{"compound": "NbZr", "space_group": "P21/m", "method": "PBEsol", "volume [Å³ per atom]": 20}
{"compound": "HfRbCsF6", "space_group": "P3m1", "method": "PET-MAD-S 1.6 (machine-learned potential)", "bulk modulus [GPa]": 28}
{"compound": "BiTlS2", "space_group": "R-3m", "system": "(0001) biaxial strain, ε∥ = +1.5%", "method": "HSE06@PBE", "calculated widest gap near the Fermi level [eV]": 0.994, "calculated gap between filled and empty levels [eV]": 0.994, "observed": "unstrained BiTlS2 (R-3m): band gap = 0.4 eV"}
{"compound": "SnSi2 (100)", "space_group": "I-4m2", "system": "6.2 Å thick hydrogen-passivated film", "method": "SCAN", "electron affinity [eV]": 3.6}
{"compound": "cristobalite-type GeO2", "space_group": "P41212", "method": "PBEsol", "hole mass (harmonic mean over directions) [m_e]": 2.696}
{"compound": "ZrHfSe3Te", "space_group": "Pm", "system": "two-dimensional structure, 1-layer-thick film", "method": "r2SCAN+rVV10", "remark": "doubtful: it includes the strain energy of another functional's geometry", "energy of formation [eV per atom]": -1.3}
{"compound": "PtRb2C2 (11-20)", "space_group": "P-3m1", "system": "8.2 Å thick layer", "method": "PBEsol", "remark": "doubtful: it includes the strain energy of another functional's geometry", "surface energy [J/m²]": 0.4}
{"compound": "Y3Sb2P", "space_group": "Immm", "method": "LDA", "remark": "doubtful: it includes the strain energy of another functional's geometry", "energy of mixing from YSb and YP in the Fm-3m structure [meV/atom]": 46.42}
{"compound": "Fe2MoB4 (001)", "space_group": "Immm", "system": "6.3 Å thick layer", "method": "r2SCAN", "density of states within about 0.2 eV of the Fermi level [states/eV per atom]": 0.329, "spin polarisation near the Fermi level [%]": -28.28, "largest spin moment on one atom [μB]": 2.140}
{"compound": "Al2GaMn2Ge", "space_group": "P4mm", "system": "neutral vacancy on the Ga sublattice, 24-atom simulation cell", "method": "LDA", "density of states within about 0.4 eV of the Fermi level [states/eV per atom]": 0.546, "spin polarisation near the Fermi level [%]": -20.88, "net spin moment of the cell [μB]": 17.44, "largest spin moment on one atom [μB]": 2.470}
{"compound": "MoSeS", "system": "two-dimensional structure", "method": "r2SCAN", "calculated band gap [eV]": 0.0}
{"compound": "Sn5Si3Ge2", "space_group": "R3m", "method": "r2SCAN", "density of states within about 0.4 eV of the Fermi level [states/eV per atom]": 0.139}
{"compound": "rock-salt TiN", "space_group": "Fm-3m", "system": "(001) surface, 10.6 Å film", "method": "PBEsol", "work function [eV]": 3.0, "observed": "TiN (Fm-3m): work function = 3.9 eV (device electrode)"}
{"compound": "ErPt5", "space_group": "Cmmm", "method": "r2SCAN", "net moment [μB per atom]": 0.5}
{"compound": "SnO2 (0001)", "space_group": "P3121", "system": "10.4 Å thick layer", "method": "PBE0@PBE", "calculated band gap [eV]": 4.1, "observed": "bulk SnO2 (phase not stated): band gap = 3.5 eV (before swift heavy ion irradiation)"}
{"compound": "Cd2HgS2Se", "space_group": "P3m1", "system": "(11-20) surface, 6.4 Å film", "method": "MS2", "calculated smallest direct gap [eV]": 1.541}
{"compound": "GaBi2SbS6", "system": "two-dimensional structure", "method": "LDA", "remark": "doubtful: it includes the strain energy of another functional's geometry", "energy of mixing from BiSbS3 and BiGaS3 as such sheets [meV/atom]": 18.11}
{"compound": "Hf12As2S19Se3", "space_group": "P1", "system": "well-separated dopants", "method": "PBE+D3(BJ)", "interaction energy of the pair (negative for attraction) [eV]": -0.146}
{"compound": "NiPt", "space_group": "R-3m", "system": "(10-10) surface, 4.7 Å film", "method": "MEAM (force field)", "surface energy [J/m²]": 1.8}
{"compound": "hexagonal FeGe", "space_group": "P6/mmm", "system": "neutral vacancy on the Ge sublattice (site 1 of 2), supercell of 36 atoms, under germanium-rich conditions", "method": "SCAN", "remark": "doubtful: it includes the strain energy of another functional's geometry", "defect formation energy [eV]": 2.1}
{"compound": "In2Te3", "space_group": "Immm", "method": "PBE", "lattice constant a [Å]": 4.451, "lattice constant b [Å]": 6.298, "lattice constant c [Å]": 22.43}
{"compound": "L12 FePd3", "space_group": "Pm-3m", "system": "(111) surface, 9.0 Å film", "method": "r2SCAN", "work function [eV]": 4.9}
{"compound": "NiRb2F6 (110)", "space_group": "Fm-3m", "system": "5.9 Å thick layer", "method": "PBEsol", "surface energy [J/m²]": 0.2}
{"compound": "Th2S3-type Ti2O3", "space_group": "Pnma", "system": "(100) surface, 7.8 Å film", "method": "PBEsol", "mean distance to the nearest neighbour [Å]": 1.981, "distance between the film's outermost nuclei [Å]": 7.511, "shortest distance between two atoms [Å]": 1.842}
{"compound": "NbSiC2", "space_group": "P63mc", "system": "Ta substituting for Nb, 1 in 8", "method": "LDA", "density of states within about 0.4 eV of the Fermi level [states/eV per atom]": 0.390}
{"compound": "Bi2SnTe4", "system": "I atom occupying a Te lattice site (6-fold site) in a sheet, doped with 6.25% iodine", "method": "B3LYP", "work function [eV]": 3.8}
{"compound": "Si (001)", "system": "20.5 Å thick hydrogen-passivated film", "method": "PBE", "surface energy relative to the bulk and H2 molecules [J/m²]": 0.474}
{"compound": "In5P4As", "space_group": "I-4m2", "system": "Cd substituting for In (site 2 of 3), 20% Cd", "method": "r2SCAN+rVV10", "calculated widest gap near the Fermi level [eV]": 0.598, "calculated gap between filled and empty levels [eV]": 0.000}
{"compound": "TiFe3Co2", "space_group": "Cmmm", "system": "(100) surface, 6.0 Å film", "method": "PBE", "remark": "doubtful", "density of states within about 0.2 eV of the Fermi level [states/eV per atom]": 0.893, "spin polarisation near the Fermi level [%]": -54.77, "largest spin moment on one atom [μB]": 2.611}
{"compound": "ScSi2NbTe8", "space_group": "Cm", "system": "neutral Si vacancy (next to 1 Nb and 3 Te), 36-atom cell", "method": "PBEsol", "mean outward shift of the defect site's first shell of neighbours [Å]": 0.023, "largest shift of a host atom [Å]": 0.186}
{"compound": "VSe2", "space_group": "P-3m1", "system": "two-dimensional structure, 4-layer", "method": "r2SCAN", "density of states within about 0.2 eV of the Fermi level [states/eV per atom]": 0.430, "spin polarisation near the Fermi level [%]": 46.86, "largest spin moment on one atom [μB]": 1.195}
{"compound": "ZnSe (110)", "system": "8.0 Å thick layer", "method": "PBE+D3", "electron affinity [eV]": 3.8, "observed": "electron affinity = 4.12 eV ((110) face, photoemission ionisation energy minus band gap)"}